Simulation summary

HSE06 predicts that a neutral Bi-on-Sr antisite in Sr2LuBiO6 (C2/m) (30-atom cell) has a calculated energy of the lowest unoccupied state relative to the highest occupied state of 0.000 eV.
HSE06 gives a F-on-O substitution (site 2 of 5) in monoclinic Gd2SiO5 (No. 14) (substitution level 1/20) a calculated width of the largest electronic gap close to E_F of 6.041 eV and a calculated energy of the lowest unoccupied state relative to the highest occupied state of 0.000 eV. As measured, undoped Gd2SiO5 (monoclinic, P21/c) has a band gap of 5.95 eV (single crystal).
PET-OMAD-S (machine-learned potential) gives orthorhombic Au3Cu2Pd3 (No. 38) a shear modulus (VRH average) of 43.43 GPa, an aggregate Young's modulus Y (VRH) of 120.2 GPa, a maximum phonon frequency at Γ (simulation cell) of 206.8 1/cm, an E_mix (ref. Pd3Cu5 and Pd3Au5, both Cmmm) of 0.490 meV/atom, a Hill-averaged Poisson ratio of 0.384 and a longitudinal wave velocity of the polycrystalline aggregate of 3.967 km s⁻¹.
SevenNet-0 (machine-learned potential) predicts that rock-salt SrO has a mean atomic volume of 17.7 Å^3/atom. Experiment gives SrO (Fm-3m) a volume of 17.18 Å³/atom (diffraction).